First-principles data

crystal & symmetry & system & method & remark & result & observed \\
\hline
TaVGa & Cmcm, no. 63 & - & r2SCAN meta-GGA & - & magnetization M 0.00 μB/atom & - \\
Ba2CoNbO6 & I4/mmm, no. 139 & - & r²SCAN+U & - & maximum local moment m_max 2.98 μB; magnetization 0.00 T; energy gain of the FM state over the most stable alternative spin configuration -29 meV per magnetic atom & - \\
Li2Dy3Mg4Ge5 & R-3m, no. 166 & - & r2SCAN meta-GGA & - & crystallographic density Dx 5.23 g/cm^3; N(EF) 0.279 per eV per atom & - \\
SrMnAsF & P4/nmm, no. 129 & - & r²SCAN+rVV10 & - & atomic volume 19.1 A^3/atom & - \\
Y2Te3 & P-3m1 & - & r²SCAN+rVV10 & - & magnetization M 0.00 μB/atom & - \\
Cs2MoO4 & Fddd & - & HSE06 hybrid DFT & - & magnetization M 0.00 μB/atom & - \\
PdCrTe2 & P-3m1, no. 164 & - & r2SCAN meta-GGA & - & formation energy per atom -0.34 eV/atom & - \\
NaTl2GaF6 & Fm-3m, no. 225 & - & r²SCAN+rVV10 & - & theoretical Eg 4.80 eV & - \\
MnCo2 & P-3m1, no. 164 & - & DFT-LDA & - & 58.4 nm reflectivity calculated with time-dependent DFT 12.5 %; 30.4 nm reflectivity calculated with time-dependent DFT 0.92 %; TDDFT absorption depth at 58.4 nm 7.1 nm; TDDFT absorption depth at 30.4 nm 18.6 nm & - \\
K4Sb2Br3Cl9 & P-1 & - & HSEsol & - & theoretical Eg 0.79 eV & - \\
BaAl2Se2S2 & F222, no. 22 & - & HSE06 hybrid DFT & - & formation energy per atom -1.57 eV/atom & - \\
Li4IrO4 & P2/m, no. 10 & - & r2SCAN meta-GGA & the magnetic order is undecided & magnetization M 0.00 μB/atom & - \\
Ta4Fe7Si6 & Im-3m, no. 229 & - & DFT (PBE) & - & magnetization M 0.12 μB/atom & - \\
PbHg2I6 & C2/m, no. 12 & - & r²SCAN+rVV10 & - & atomic volume 39.5 A^3/atom & - \\
RaOs2O6 & P-31m, no. 162 & - & r2SCAN meta-GGA & - & formation energy per atom -1.64 eV/atom & - \\
Cu2AlBS4 & Pc & - & r2SCAN meta-GGA & - & atomic volume 16.2 A^3/atom & - \\
La2Co2O3Se2 & I4/mmm & double counting: following, kelvin: 600 & PBEsol+DMFT at 600 K, paramagnetic & - & paramagnetic DMFT band gap 2.8 eV; largest persistent on-site moment along one axis in the paramagnetic DMFT solution 2.8 μB; maximum root-mean-square z component of the instantaneous local moment in DMFT 2.86 μB & La2Co2O3Se2 (I4/mmm): band gap = 1.4 eV (powder, optical absorption) \\
TlCaZrF7 & Cmcm, no. 63 & - & r2SCAN meta-GGA & - & magnetization M 0.00 μB/atom & - \\
RbK2BO3 & Pmmn & - & r2SCAN meta-GGA & - & theoretical Eg 1.28 eV & - \\
FeSc2AlO6 & P-6m2, no. 187 & - & r²SCAN+U, by a search for non-collinear orders & - & total magnetic moment allowing for noncollinear order 0.00 μB per formula unit & - \\
ThPtC6 & P6/mmm, no. 191 & - & r²SCAN+rVV10 & - & crystallographic density Dx 8.60 g/cm^3; crystal binding energy relative to isolated atoms 7.55 eV/atom; N(EF) 0.499 per eV per atom & - \\
Fe3O4 & Imma, no. 74 & - & r²SCAN+U & - & energy gain of the FM state over the most stable alternative spin configuration -195 meV per magnetic atom & - \\
LaCrO4 & I4_1/amd, no. 141 & gap: own, wavelength: 589, thickness: 500 & r²SCAN with independent particles and r²SCAN's gap, at 589 nm & - & refractive index at 589 nm 2.53; refractive-index anisotropy at 589 nm 0.110 & - \\
KMn4AsSe3 & Pmc2_1, no. 26 & - & r2SCAN meta-GGA & - & maximum local moment m_max 4.21 μB; magnetization 0.00 T; energy gain of the FM state over the most stable alternative spin configuration -209 meV per magnetic atom & - \\
LiMgN & F-43m & - & r2SCAN meta-GGA & - & crystallographic density Dx 2.47 g/cm^3; crystal binding energy relative to isolated atoms 3.47 eV/atom & LiMgN (antifluorite type): density = 2.41 g/cm³ \\
KScHfO4 & Pmma, no. 51 & - & HSE06 hybrid DFT & - & theoretical Eg 5.84 eV & - \\
RbPtBi & P2_13, no. 198 & - & DFT (PBEsol) & - & formation energy per atom -0.24 eV/atom & - \\
MnFeGaO4 & Imma, no. 74 & - & r²SCAN+U & - & magnetization M 0.00 μB/atom & MnFeGaO4 (spinel, Fd-3m): saturation moment per atom = 0.0786 μB (slowly cooled) \\
Pd8PtAs & C2/m, no. 12 & - & DFT (PBE) & - & crystallographic density Dx 12.06 g/cm^3; energy above the convex hull of competing phases 33 meV atom⁻¹; crystal binding energy relative to isolated atoms 3.95 eV/atom; N(EF) 1.37 per eV per atom & - \\
Pa8Ni6Sn & R-3 & - & r2SCAN meta-GGA & - & crystallographic density Dx 13.13 g/cm^3; energy above the convex hull of competing phases 45 meV atom⁻¹; crystal binding energy relative to isolated atoms 5.76 eV/atom; N(EF) 1.24 per eV per atom & - \\
La3Lu5O12 & Pm, no. 6 & - & r2SCAN meta-GGA & - & crystallographic density Dx 8.64 g/cm^3; energy above the convex hull of competing phases 38 meV atom⁻¹; crystal binding energy relative to isolated atoms 7.14 eV/atom & - \\
Li2CdSnS4 & Pc, no. 7 & - & r2SCAN meta-GGA & - & formation energy per atom -1.01 eV/atom & - \\